Computed values

Cr$_{3}$Na$_{3}$GeO$_{8}$ [R$\bar{3}$m] was studied in r2SCAN+U, where its V/N equals 10.8 Å^3/atom.
FeLiCs$_{3}$O$_{4}$ [Cc] was studied in r2SCAN+U, where its V/N equals 20.6 Å^3/atom.
IrMoHf$_{2}$ [P4/mmm] was studied in r2SCAN meta-GGA, where its V/N equals 17.5 Å^3/atom.
Within r2SCAN meta-GGA, Na4Sc3NpS8 [R-3m] is found to have a V/N of 21.1 Å^3/atom.
Within r2SCAN meta-GGA, LaAu9Zn3 [C2/m] is found to have a V/N of 18.2 Å^3/atom.
Within r2SCAN meta-GGA, YPdAs [Pnma] is found to have a V/N of 19.2 Å^3/atom.
Within r2SCAN+rVV10, MgCaSrSbAs [Cmc2$_{1}$] is found to have a V/N of 29.3 Å^3/atom.
Within r2SCAN meta-GGA, Rh$_{4}$Mn$_{3}$Sc [Im$\bar{3}$m] is found to have a V/N of 14.5 Å^3/atom.
Within r2SCAN meta-GGA, AuMoZr$_{2}$ [P4/mmm] is found to have a V/N of 19.2 Å^3/atom.
PuRbF$_{5}$ [C2/c] was studied in r2SCAN meta-GGA, where its V/N equals 24.1 Å^3/atom.
Mn3GeI8 [R-3m] was studied in r2SCAN+U+rVV10, where its V/N equals 34.5 Å^3/atom.
C$_{6}$H$_{6}$CuIN$_{2}$O [P2$_{1}$/c] was studied in r2SCAN+rVV10, where its V/N equals 11.3 Å^3/atom. Experiment gives it a volume of 11.90 Å³/atom (173 K, diffraction).